When orthorhombic ordered In0.4Al0.4Ga0.2Sb0.8As0.2 (space group Imm2) is calculated with DFT-LDA, the volume per atom is 29 Å3/atom.

When rhombohedral CdGe2As2 (space group R-3m) is calculated with r2SCAN+rVV10, the volume per atom is 21 Å3/atom.

We ran r2SCAN meta-GGA on orthorhombic RuAl2 (space group Pnma) and found that its volume per atom is 14 Å3/atom.

When Pb3Sn3Se4S2 (space group P1) is calculated with rVV10, the volume per atom is 29 Å3/atom.

We ran AM05 on orthorhombic Ga2AlNP2 (space group Imm2) (under an applied pressure of 4 GPa) and found that its volume per atom is 16 Å3/atom.

We ran MACE-MPA-0 (machine-learned potential) on cubic TaMnCoGa (space group F-43m) and found that its volume per atom is 13 Å3/atom.

When orthorhombic AuGe2SiP4 (space group Fmm2) is calculated with DFT (PBEsol), the volume per atom is 20 Å3/atom.

When V3Ag4 (space group P6/mmm) is calculated with OFR2, the volume per atom is 15 Å3/atom.

We ran LAK on tetragonal HfPdCoSi2 (space group I-4m2) and found that its volume per atom is 15 Å3/atom.

We ran HSE06 hybrid DFT on orthorhombic ordered Si0.5Ge0.5 (space group Iba2) and found that its volume per atom is 19 Å3/atom.

When BN (F-43m) is measured, the volume is 5.91 Å³/atom (diffraction). When cubic BN is calculated with PBEsol+D3, the volume per atom is 6 Å3/atom.

Experimentally, Pt3In (Pm-3m) has a volume of 15.86 Å³/atom (diffraction). When L12 Pt3In (space group Pm-3m) is calculated with MS-B86bl, the volume per atom is 16 Å3/atom.

Measurements on unstrained Si2N2O (Cmc21) find a volume of 11.82 Å³/atom (diffraction). When sinoite (Si2N2O) ((001) biaxial strain, ε = +1.5%) is calculated with PET-OMAD-S (machine-learned potential), the volume per atom is 12 Å3/atom.

When NbVN2 (space group Pmc21) is calculated with r2SCAN meta-GGA, the volume per atom is 10 Å3/atom.

We ran DFT (PBEsol) on triclinic RbAsCl3F (space group P1) ((001) biaxial strain, ε = -4.5%) (remark: doubtful) and found that its volume per atom is 29 Å3/atom.

We ran DFT (PBEsol) on monoclinic Ca2O2Cl3 (space group C2/m) and found that its volume per atom is 22 Å3/atom.

We ran GAM on cubic Mg3NBi (space group Pm-3m) and found that its volume per atom is 18 Å3/atom.

We ran HSE06+D3(BJ) on trigonal HfSnS2Se2 (space group P-3m1) and found that its volume per atom is 23 Å3/atom.

We ran PET-OMat-S (machine-learned potential) on hexagonal LaIr3Ni2 (space group P6/mmm) and found that its volume per atom is 17 Å3/atom.

We ran DFT (PBEsol) on CaAg4P2 (space group Cmmm) (-0.8% biaxial strain in the (001) plane) and found that its volume per atom is 18 Å3/atom.

When Ta2IrCo5 (space group Amm2) is calculated with DFT (PBEsol), the volume per atom is 12 Å3/atom.

We ran rMS-RPBEl on rhombohedral Nb2WB6 (space group R-3m) and found that its volume per atom is 9 Å3/atom.

We ran r2SCAN+SOC on PtSe (space group R3m) (+3% biaxial strain in the (0001) plane) and found that its volume per atom is 20 Å3/atom.

When triclinic ordered AgAl0.5Ga0.5S0.5Se1.5 (space group P1) is calculated with DFT (PBEsol), the volume per atom is 23 Å3/atom.

When orthorhombic ordered Sn0.5Ge0.2Si0.3 (space group Imm2) is calculated with r2SCAN meta-GGA, the volume per atom is 28 Å3/atom.

Experimentally, unstrained NbB (Cmcm) has a volume of 11.39 Å³/atom (diffraction). When CrB-type NbB ((010) biaxial strain, ε = +4.5%) is calculated with PET-OMat-S (machine-learned potential), the volume per atom is 12 Å3/atom.

When tetragonal Pb4CGe3 (space group P-4m2) ((001) biaxial strain, ε = +3%) is calculated with vdW-DF3-opt2, the volume per atom is 29 Å3/atom.

When rhombohedral Li2CdSnBr6 (space group R3) ((10-10) biaxial strain, ε = -0.75%) is calculated with MACE-MPA-0 (machine-learned potential), the volume per atom is 28 Å3/atom.

Experiment gives TiO2 (P21/c) a volume of 8.68 Å³/atom (diffraction). We ran DFT (PBEsol) on baddeleyite-type TiO2 (space group P21/c) and found that its volume per atom is 10 Å3/atom.

We ran r2SCAN meta-GGA on monoclinic TaNb3Au (space group Cm) and found that its volume per atom is 18 Å3/atom.

We ran r2SCAN+D4 on cubic Na3TeF (space group Pm-3m) and found that its volume per atom is 20 Å3/atom.

We ran DFT (PBEsol) on orthorhombic WFe4 (space group Fmmm) (remark: doubtful: it relaxed to a cell whose proportions differ from the given one's by over 8%) and found that its volume per atom is 12 Å3/atom.